Calculated properties

Calculations on the 1T-TaS2/1L ZrSe2 junction with r2SCAN+rVV10 with HSE06 band edges (remark: this method failed a lab check: a barrier's change between two contacts, against spectra) yield an electron injection barrier of 0.373 eV and a hole injection barrier of 0.670 eV. Calculations on cubic SnF3(100)/tetragonal BiOF(001) with r2SCAN+rVV10 with HSE06 band edges yield a valence-band edge of the film above that of the substrate of 0.456 eV and a conduction-band edge of the film above that of the substrate of 0.224 eV. With HSE06+SOC, we obtain for Ge/Si0.8125Ge0.1875 on Si0.3125Ge0.6875(001) a conduction-band edge of the second layer above that of the first layer of -0.567 eV, a valence-band edge of the first layer above that of the second layer of 0.597 eV, a theoretical energy gap of the first layer of 0.699 eV and a theoretical energy gap of the second layer of 0.729 eV. With r²SCAN, we obtain for TaIr (space group Pmma) an atomic volume of 15.8 A^3/atom. In the lab, it shows a volume of 15.47 Å³/atom (diffraction). With r2SCAN+rVV10 with HSE06 band edges, we obtain for tetragonal CuInS2(110)/cubic LaN(100) a valence-band edge of the film above that of the substrate of 0.215 eV and a conduction-band edge of the film above that of the substrate of 0.761 eV. Calculations on the Zn(0001)/1L GeSe junction with r2SCAN+rVV10 with HSE06 band edges (remark: this method failed a lab check: a barrier's change between two contacts, against spectra) yield an electron injection barrier of 0.764 eV and a hole injection barrier of 1.11 eV. Calculations on the cubic Cs2TeBr6(111)/cubic AlP(111)A interface with r2SCAN+rVV10 yield a work of separation W_sep of 0.560 J m-2, a minimum interfacial distance of 2.62 angstrom and an interface dipole of -0.948 eV. Calculations on PtSSe on WTe2 with r2SCAN+rVV10 with HSE06 band edges yield a conduction-band edge of the top layer above that of the bottom layer of -0.234 eV. With r2SCAN+rVV10, we obtain for Pbcn CaNb2O6(010) on P42/nmc ZrO2(001) a work of separation W_sep of 2.38 J m-2, a minimum interfacial distance of 2.08 angstrom and an interface dipole of -0.794 eV. Calculations on AlC2GaTa4 (space group P-6m2) with r²SCAN yield a modulus of elasticity in shear of 126 GPa and a Young's modulus of 316 GPa. With r2SCAN+rVV10, we obtain for the monoclinic YTaO4(001)/cubic pyrochlore Ca2Ta2O7(100) interface a minimum interfacial distance of 2.05 angstrom and an interface dipole of 0.809 eV. With r2SCAN+rVV10, we obtain for Ir(001) on a SnO2-terminated cubic perovskite-structured BaSnO3(001) substrate an interface distance d_int of 2.08 angstrom. Calculations on the TiS2/1L WS2 junction with r2SCAN+rVV10 with HSE06 band edges (remark: this method failed a lab check: a barrier's change between two contacts, against spectra) yield an electron injection barrier of 1.90 eV and a hole injection barrier of 0.166 eV. Calculations on the tetragonal CuInSe2(101)/zircon-type ZrSiO4(100) interface with r2SCAN+rVV10 yield a work of separation W_sep of 0.367 J m-2, a minimum interfacial distance of 2.24 angstrom and an interface dipole of 0.248 eV. Calculations on C4FeSc3 (space group Immm) with r2SCAN+rVV10 yield a Wad on Cu(111) (r²SCAN+rVV10) of 2.55 J m-2 and a r2SCAN+rVV10 wetting ratio with Cu(111) of 0.685. Calculations on the rock-salt NbN(100)/cubic C(100) interface with r2SCAN+rVV10 (remark: this method failed a lab check: work of separation) yield a work of separation W_sep of 2.95 J m-2. With r2SCAN+rVV10, we obtain for the body-centered cubic Nb(110)/cubic Na2Se(111) interface, coincidence cell 2 (remark: this method failed a lab check: work of separation) a work of separation W_sep of 0.658 J m-2. Calculations on Ca2O3Sr (space group P-3m1) with r²SCAN yield a density ρ of 4.02 g/cm^3, an energy relative to competing phases of 25 meV atom⁻¹ and an E_coh of 5.53 eV per atom. With r2SCAN+rVV10, we obtain for the trigonal SnSe2(0001)/monoclinic LaNbO4(110) interface, coincidence cell 3 a work of separation W_sep of 0.343 J m-2, a minimum interfacial distance of 3.01 angstrom and an interface dipole of 0.383 eV. Calculations on Mo(110) on Ga2O3(0001) (corundum structure) with r2SCAN+rVV10 with HSE06 band edges yield an electron injection barrier of 0.996 eV. Calculations on AuIn4Sr (space group Cmcm) with r²SCAN yield an atomic volume of 25.6 A^3/atom. Calculations on the CsCl-type TiRe(110)/MgCu2-type YPt2(110) interface with r2SCAN+rVV10 yield a work of separation W_sep of 4.22 J m-2, a minimum interfacial distance of 2.43 angstrom and a work function difference (film minus the substrate) of 0.333 eV. With r2SCAN+rVV10, we obtain for the orthorhombic Pt3Ge2(101)/loellingite FeAs2(010) interface (remark: this method failed a lab check: work of separation) a work of separation W_sep of 1.61 J m-2. Calculations on the 2D heterostructure PbI2/MoS2 with r2SCAN+rVV10 with HSE06 band edges yield a conduction-band edge of the top layer above that of the bottom layer of -0.0910 eV. With r2SCAN+rVV10, we obtain for the CaF2-type NiSi2(110)/orthorhombic YSi(010) interface, coincidence cell 2 a work of separation W_sep of 2.22 J m-2, a minimum interfacial distance of 2.67 angstrom and a work function difference (film minus the substrate) of 2.29 eV. Calculations on Pd(111) on WO3(001) (monoclinic tungsten trioxide structure) with r2SCAN+rVV10 yield an interface distance d_int of 1.65 angstrom. Calculations on P63mc AlN(10-10) on Imm2 SrSi6N8(100) with r2SCAN+rVV10 yield a work of separation W_sep of 3.37 J m-2, a minimum interfacial distance of 1.77 angstrom and an interface dipole of -1.89 eV. Calculations on As3Ni4Sn (space group P-6m2) with r²SCAN yield a magnetization M of 0.00 μ_B/atom. With r²SCAN, we obtain for Be in Ag at 800 K a grain-boundary segregation free energy ΔG_seg of -0.557 eV, a minimum segregation energy of -0.863 eV and a volume misfit of the solute atom of -7.07 Å3. With HSE06, we obtain for ZnTiN2 (zinc titanium nitride) (space group P3m1) a theoretical min. direct gap of 2.49 eV. With r2SCAN+rVV10 with HSE06 band edges, we obtain for cubic Ge(110)/zinc-blende AgI(110) a valence-band edge of the film above that of the substrate of 1.17 eV and a conduction-band edge of the film above that of the substrate of -0.436 eV. With r2SCAN+rVV10, we obtain for BC3Lu3 (space group Cmcm) an atomic volume of 13.7 A^3/atom.